Compound	Space group	System	Functional	Remark	Result	measured
LaYIr₂P₂O₂	P4mm, #99	selenium replacing phosphorus (Se(P)) (site 1 of 2), 1 in 8	vdW-DF-cx	doubtful: it includes the strain energy of another functional's geometry	substitution energy 1.14 eV	-
Ru3Ir2NiAl2	-	(110) film, about 8 Å thick (on the ordered crystal's own axes), with Ga for the outermost Al	TASK	-	computed band gap 0.00 eV	-
Cs2ZnSnSe4	I-42m	-	r²SCAN+D3(BJ)+SOC	-	hole mass (harmonic mean over directions) 0.606 m_e	-
Mo4SSe5Te2	P1	neutral Mo vacancy (site 2 of 4), 24-atom cell	r²SCAN+SOC	-	computed gap between filled and empty levels 0.000 eV	-
HfZrSe₄	Pc, #7	-	WC	-	volume 22.4 Å³/atom	-
Pd₈TeSe	C2, #5	-	PET-OMAD-S (machine-learned potential)	doubtful: the cell and its end members may not have kept one structure	energy of mixing from Pd4Te and Pd4Se in the Fdd2 structure -11.44 meV/atom	-
BaCaCdPAs (1 0 0)	Cmc2₁, #36	8.7 Å film	SCAN	-	electron affinity 2.76 eV	-
LaPd4Ge2	P42/mnm	-	HSE06	-	density of states within about 0.4 eV of the Fermi level 0.422 states/eV per atom	-
Pd5Au4Ag2	P-1	(100) surface, 9.5 Å film	SevenNet-l3i5 (machine-learned potential)	-	surface energy 1.26 J/m2	-
Mg4PdAg2Si	C2/m	-	PET-OMAD-S (machine-learned potential)	-	volume 17.0 Å³/atom	-
CaMnFeSi₂ (1 0 0)	I4̄m2, #119	5.8 Å film	HSE06	doubtful: it includes the strain energy of another functional's geometry	surface energy 1.25 J/m2	-
In₅Cl₃I₂	C2/m, #12	-	GW (G0W0 from PBEsol)	-	computed band gap 2.08 eV	-
HgAs₂	P3̄m1, #164	-	HSE06	doubtful: it includes the strain energy of another functional's geometry	formation energy 0.08 eV/atom	-
SrV₂O₆ (0 0 1)	C2/c, #15	11.2 Å film	PBEsol	-	computed band gap 2.70 eV	-
Hf₂Sb (0 0 1)	I4/mmm, #139	4.7 Å film	PET-OMat-S (machine-learned potential)	-	surface energy 1.98 J/m2	-
HfZr₄CN₄ (0 1 0)	Imm2, #44	4.6 Å film	r²SCAN+SOC	doubtful	density of states within about 0.2 eV of the Fermi level 0.422 states/eV per atom	-
skippenite (Bi2Se2Te)	R-3m	Ru substituting for Bi, 1 in 14	r²SCAN	doubtful	computed widest gap near the Fermi level 0.571 eV; computed gap between filled and empty levels 0.000 eV	undoped Bi2Se2Te (alloy, R-3m): band gap 0.25 eV (ARPES at 10-80 K)
Cd₄ZnTe₅ (1 0 0)	I4̄, #82	20.2 Å film	HSE06	-	computed band gap 1.52 eV	Cd0.8Zn0.2Te (alloy, F-43m): optical gap 1.57 eV (300 K, transmission cut-on energy, optical transmission)
CrRh₂	-	(001)-cut slab, about 11 Å thick, with W for the outermost Cr	PBEsol	-	work function 5.09 eV	-
KH	Fm-3m	neutral Cu interstitial, 32-atom cell	LDA	-	computed widest gap near the Fermi level 1.977 eV; computed gap between filled and empty levels 0.000 eV	-
Y3AsS2	P-3m1	(10-10) surface, 3.4 Å film	PBEsol	doubtful	density of states within about 0.2 eV of the Fermi level 0.160 states/eV per atom	-
Hf₂MnPd₉	P4/mmm, #123	-	LDA	-	density of states within about 0.4 eV of the Fermi level 0.509 states/eV per atom; spin polarisation near the Fermi level 16.78 %; largest spin moment on one atom 3.828 μB	-
Hf₇TiTa₄Fe₄	C2/m, #12	-	r²SCAN	-	formation energy 0.02 eV/atom	-
ZrTa5Ir2	P-4m2	-	BEEF-vdW	-	formation energy -0.44 eV/atom	-